tetragonal Ta7Mo in P4/mmm, No. 123
functional: EAM (force field)
min. optical phonon freq. at Γ (imag. as negative): 80.92 1/cm

hcp In
functional: PBEsol
crystal density: 7.390 g/cc
mean nearest-neighbour distance: 3.274 Å
a: 3.361 Å
c: 5.274 Å
average of the 12 shortest interatomic distances from the In site: 3.318 Å
measured: In (distorted fcc, I4/mmm): density = 7.3 g/cm³

monoclinic TiZrO4 in C2/m, No. 12, uniaxial strain ∥ [001]: +3%
functional: HSE06
theoretical direct band gap: 5.029 eV
median optical transition energy: 8.720 eV
measured: unstrained TiZrO4 (alloy, Pbcn): band gap = 3.65 eV (diffuse reflectance at room temperature)

Ba3Pd2P4 in C2/m
functional: r2SCAN
remark: doubtful
density of states within about 0.2 eV of the Fermi energy: 0.235 states/eV per atom

monoclinic MnPd10 in C2/m, No. 12
functional: PET-OMat-S (machine-learned potential)
enthalpy of formation: -0.10 eV atom⁻¹

trigonal Hf2SnS5Se in P3m1, No. 156, (0001)-plane biaxial strain: -3%
functional: HSE06+D3
theoretical band-gap energy: 0.80 eV

monoclinic Cu2GeSn3O6 in Cm, No. 8
functional: HLE16
reciprocal of the direction-averaged inverse hole effective mass: 1.791 m_0

monoclinic Pb5HgO6 in C2/m, No. 12
functional: PBEsol
cell volume per atom: 17.2 A^3/atom